Simulation summary

RPA, on RPBE's structures run on Sc2HfN3(11-22) surface (No. 164) finished: ΔE_ads of CO at the RPA level = -1.54 eV
r²SCAN run on SrGaAlSe4 (No. 125) finished: D_calc = 4.38 g/cm^3, energy relative to the most stable decomposition products = 8 meV atom⁻¹, cohesion energy = 3.97 eV atom⁻¹
HSE06 run on α-magnesium sesquicarbide finished: magnetic moment per atom = 0.00 μB/atom
r²SCAN run on tritin tetroxide (Sn3O4) (No. 14) finished: computed energy gap = 2.31 eV; vs expt.: Sn3O4 (P21/c): band gap 2.46 eV (powder, nanostructure, UV-vis diffuse reflectance)
the study of doping limits (r2SCAN, against HSE06's band edges) run on Zn2VN3 (No. 36) finished: n-type doping limit below the CBM = -0.44 eV, p-type doping limit above the VBM = 1.07 eV
r2SCAN+rVV10 run on PrAsTe (Pnma) finished: formation energy E_f of the most favorable swap defect between two different elements = 1.08 eV
r2SCAN+rVV10 run on Sn3WO6 (No. 15) finished: formation energy from the elements = -1.63 eV atom⁻¹
r2SCAN+rVV10 run on CsAgHfSe3 (No. 63), neutral missing Hf atom finished: change in net magnetic moment per vacancy = 0.00 μB